rVV10 gives TlOCl (space group Pmmn) a mean atomic volume of 22 Å^3/atom.
PBEsol gives CoMnS3 (space group P21/m) a mean atomic volume of 14 Å^3/atom.
PET-OMat-S (machine-learned potential) gives FeCuTi4Si4 (space group Cm) a mean atomic volume of 14 Å^3/atom.
PBEsol predicts that ZrRh6Al (space group P4/mmm) has a mean atomic volume of 14 Å^3/atom.
PBEsol gives Zr2Sn (space group Pnma) a mean atomic volume of 22 Å^3/atom.
MACE-MPA-0 (machine-learned potential) gives NaBa2O6I (space group Fm-3m) a mean atomic volume of 15 Å^3/atom.
vdW-DF-cx predicts that B2 YAl has a mean atomic volume of 23 Å^3/atom.
r2SCAN predicts that LaFe2C2 (space group Fddd) has a mean atomic volume of 12 Å^3/atom.
r2SCAN gives Nb3Co4Ag (space group C2/m) (remark: doubtful) a mean atomic volume of 14 Å^3/atom.
r2SCAN predicts that Ta5W (space group P4/mmm) has a mean atomic volume of 18 Å^3/atom.
PBEsol predicts that YSi2TaO8 (space group I-4m2) has a mean atomic volume of 11 Å^3/atom.
r2SCAN+D3(BJ) gives CdHg5O6 (space group P-1) a mean atomic volume of 16 Å^3/atom.
MACE-MPA-0 (machine-learned potential) predicts that ordered In0.6Ga0.4P0.4As0.6 (space group Cm) has a mean atomic volume of 26 Å^3/atom.
r2SCAN gives ordered In0.6Al0.2Ga0.2P (space group Pm) a mean atomic volume of 24 Å^3/atom.
r2SCAN gives Y5Cd (space group P4/mmm) a mean atomic volume of 31 Å^3/atom.
PET-OMat-S (machine-learned potential) gives Au4Cu5Zn (space group C2/m) a mean atomic volume of 15 Å^3/atom.
SevenNet-l3i5 (machine-learned potential) predicts that Nb8RuIr3Co12 (space group R-3m) has a mean atomic volume of 14 Å^3/atom.
CHGNet 0.3.0 (machine-learned potential) predicts that NiGeO3 (space group R-3) has a mean atomic volume of 10 Å^3/atom.
Measurements on Na3ErCl6 (P21/c) find a volume of 25.21 Å³/atom (diffraction). CHGNet 0.3.0 (machine-learned potential) predicts that Na3ErCl6 (space group P21/c) has a mean atomic volume of 26 Å^3/atom.
vdW-DF-cx gives ScCo2Ga3 (space group Cmcm) a mean atomic volume of 15 Å^3/atom.
When Sr2AuN (Cmcm) is measured, the volume is 23.61 Å³/atom (diffraction). r2SCAN gives Sr2AuN (space group R3m) a mean atomic volume of 24 Å^3/atom.
PBEsol predicts that K2AuIBr4 (space group C2/m) has a mean atomic volume of 34 Å^3/atom.
r2SCAN+D3(BJ) predicts that Sn2TaSe6 (space group R-3) has a mean atomic volume of 26 Å^3/atom.
r2SCAN predicts that Co2Pd2Ni3 (space group Imm2) has a mean atomic volume of 12 Å^3/atom.